Q: What does GGA-PBEsol give for Sn2STe in P4/mmm?
A: The volume per atom is 27.7 Å³/atom.

Task: estimate the GGA-PBEsol result for Ru4GeSi in P-6m2.
Answer: volume per atom 13.4 Å³/atom

Task: estimate the GGA-PBE result for NaLaRu2O6 in Amm2 (ε_biax = +3% in the (001) plane).
Answer: volume per atom 12.3 Å³/atom

Q: What does GGA-PBE give for Pb3HfZr2O9 in Cmmm?
A: The volume per atom is 14.7 Å³/atom.

Task: estimate the PET-MAD-S 1.6 (machine-learned potential) result for GaAlBN3 in P3m1.
Answer: volume per atom 9.3 Å³/atom

Task: estimate the GGA-PBEsol result for Ba4ZrTiSn2O12 in I4/mmm.
Answer: volume per atom 13.9 Å³/atom

Task: estimate the rigid-ion Morse (force field) result for Ruddlesden-Popper Sr2TiO4 (ε_biax = +0.75% in the (100) plane).
Answer: volume per atom 14.0 Å³/atom
Experimentally, unstrained Sr2TiO4 (I4/mmm) has a volume of 13.58 Å³/atom (diffraction).

Q: What does MACE-MPA-0 (machine-learned potential) give for Na2Se in P63/mmc?
A: The volume per atom is 23.5 Å³/atom.
Measurements on Na2Se (Fm-3m) find a volume of 26.31 Å³/atom (diffraction).

Task: estimate the LDA result for MoVP2Br2 in P-6m2.
Answer: volume per atom 20.0 Å³/atom

Task: estimate the rigid-ion Morse (force field) result for ZnSnO3 in R32 (R32 starting configuration).
Answer: volume per atom 11.1 Å³/atom

Q: What does GGA-PBE give for hexagonal WSi2?
A: The volume per atom is 13.6 Å³/atom.
In experiments on WSi2 (I4/mmm), the volume is 13.48 Å³/atom (diffraction).

Q: What does GGA-PBE give for Cd3SeTe2 in I-4m2 ([100] axis strained uniaxially by -2.4%)?
A: The volume per atom is 34.0 Å³/atom.

Q: What does MACE-MPA-0 (machine-learned potential) give for Ga4PAs2Sb in Pmm2?
A: The volume per atom is 24.3 Å³/atom.

Q: What does GGA-PBEsol give for Sc4AlGaN6 in P4/nmm?
A: The volume per atom is 10.5 Å³/atom.

Q: What does GGA-PBEsol give for SrAgSF in P4/nmm (-3.6% uniaxial strain along [001])?
A: The volume per atom is 17.9 Å³/atom.

Task: estimate the GGA-PBEsol result for paraelectric LiNbO3 (at 10 GPa).
Answer: volume per atom 10.0 Å³/atom
In the lab, LiNbO3 (R-3c) at ambient pressure shows a volume of 10.29 Å³/atom (diffraction).

Task: estimate the LDA result for γ-Ge3N4 in Fd-3m (ε_biax = -1% in the (111) plane).
Answer: volume per atom 9.6 Å³/atom

Task: estimate the r²SCAN result for NaNbO3 in R3m.
Answer: volume per atom 12.5 Å³/atom
In experiments on NaNbO3 (Pbcm), the volume is 11.88 Å³/atom (diffraction).

Task: estimate the PBE+D3(BJ) result for GaAl2BN4 in P-6m2 (at 4 GPa).
Answer: volume per atom 10.9 Å³/atom

Q: What does PBE+D3(BJ) give for WMo2ReS8 in P3m1?
A: The volume per atom is 17.2 Å³/atom.

Q: What does PBE+U give for Bi2Fe2Co2O9 in P21/c?
A: The volume per atom is 13.9 Å³/atom.

Task: estimate the GGA-PBE result for AgBiCrMoO8 in I-4.
Answer: volume per atom 13.5 Å³/atom

Task: estimate the MACE-MPA-0+D3(BJ) (machine-learned potential) result for GeSi3O8 in C2 (ε_biax = +1% in the (001) plane).
Answer: volume per atom 14.5 Å³/atom

Q: What does EAM (force field) give for CoAuAl in Pm (at 2.5 GPa)?
A: The volume per atom is 15.0 Å³/atom.

Task: estimate the PET-OMat-S (machine-learned potential) result for Mn2SeTe in P3m1 (remark: not the ground state).
Answer: volume per atom 29.0 Å³/atom

Q: What does GGA-PBE give for AlSb (ε_biax = -2.4% in the (001) plane)?
A: The volume per atom is 29.5 Å³/atom.
In experiments on unstrained AlSb (F-43m), the volume is 28.86 Å³/atom (diffraction).

Q: What does rev-vdW-DF2 give for CoSbO3 in P4mm (ε_biax = +0.8% in the (001) plane)?
A: The volume per atom is 12.7 Å³/atom.

Q: What does GGA-PBEsol give for Cu2InGaSe4 in I-4?
A: The volume per atom is 22.9 Å³/atom.

Q: What does GGA-PBE give for CoGe2 in Cmce?
A: The volume per atom is 14.9 Å³/atom.

Q: What does LDA give for 1T-SnSe2 in P-3m1?
A: The volume per atom is 24.5 Å³/atom.
In experiments on it, the volume is 25.74 Å³/atom (diffraction).

Q: What does r²SCAN give for Ce3Tl in Pm-3m (ε_biax = +1% in the (001) plane) (remark: doubtful)?
A: The volume per atom is 29.6 Å³/atom.

Q: What does rev-vdW-DF2 give for HfZr2TiO8 in C222?
A: The volume per atom is 13.6 Å³/atom.